Calculated properties

Calculations on silicon(IV) selenide (I-42d, #122) (at the lattice parameters of SiS2) with PBEsol (remark: without LO-TO splitting) yield a maximum zone-center phonon frequency (no LO-TO splitting) of 469 cm⁻¹. Experiment gives unstrained SiSe2 (bulk chain structure of edge-sharing tetrahedra, Ibam) a highest zone-centre phonon of 515 cm⁻¹ (Raman).
With HSE06, we obtain for Ti2SrPbO6 (P4/mmm, #123) a calculated energy band gap of 2.71 eV. Experimentally, Pb0.5Sr0.5TiO3 (alloy) has an optical gap of 3.55 eV (film).
Calculations on TiAl2Ba3O8 (Cm, #8) (+1% (001) biaxial strain, out-of-plane dimension fixed) with MACE-MPA-0 (machine-learned potential) yield an elastic strain energy of 1.292 meV atom⁻¹ and an average in-plane stress (tensile positive) of 1.285 GPa.
With PBEsol, we obtain for LaSbIn2O6 (P-3m1, #164) (under an applied pressure of 3 GPa) a lattice parameter a of 3.721 angstrom, a unit cell dimension c of 12.27 angstrom, a mass density of 6.617 g cm⁻³, an average nearest-neighbor distance of 2.153 angstrom, a minimum first-shell distance around In of 2.083 angstrom and a longest In–X distance (X = first-shell neighbor) of 2.148 angstrom.
Calculations on TiSeS (P3m1, #156) with PBE+D3(BJ) yield a calculated energy band gap of 0.00 eV.
Calculations on PbCsI2Br (Pmmm, #47) (input structure in space group P21/m) with r2SCAN yield a calculated energy band gap of 2.36 eV.
With LAK, we obtain for 4H-SiC (P63mc) (started as P63mc) (remark: doubtful: it includes the strain energy of another functional's geometry) a relative total energy (P3m1 phase taken as zero) of -0.50 meV atom⁻¹.
With MACE-MPA-0 (machine-learned potential), we obtain for rock-salt lanthanum monoselenide (Fm-3m, #225) a polycrystalline P-wave velocity of 4.164 km/s, an isotropic aggregate VS of 2.257 km/s and an elastic-constant Debye temperature TD of 245.9 K. Experiment gives LaSe (Fm-3m) a Debye temperature of 231 K (NaCl type, calorimetric, from specific heat at helium temperatures).
With PBE, we obtain for Ti2NbN3 (Immm) (+1% biaxial strain in the (100) plane) a lattice parameter a of 3.017 angstrom, a unit cell dimension b of 4.355 angstrom, a unit cell dimension c of 9.261 angstrom, a mass density of 6.294 g cm⁻³, an average nearest-neighbor distance of 2.135 angstrom and a minimum first-shell distance around N of 2.121 angstrom.
With PBEsol, we obtain for TaHfPb2O6 (P4/mmm, #123) (ε_biax = +0.5% in the (001) plane) a lattice parameter a of 4.099 angstrom, a unit cell dimension c of 8.121 angstrom, a mass density of 10.58 g cm⁻³, an average nearest-neighbor distance of 2.192 angstrom, a minimum first-shell distance around O of 1.982 angstrom and a longest O–X distance (X = first-shell neighbor) of 2.078 angstrom.
With MACE-MPA-0 (machine-learned potential), we obtain for Sn2PbBaO6 (P4/mmm, #123) a B0 of 137 GPa.
With PBE+D3(BJ), we obtain for ReSSe (P-3m1, #164) (ε_biax = +2% in the (0001) plane) a near-Fermi-level density of states (DOS, window half-width ≈ 0.2 eV) of 0.652 states/eV per atom, an elastic strain energy of 3.294 meV atom⁻¹ and an average in-plane stress (tensile positive) of 1.621 GPa.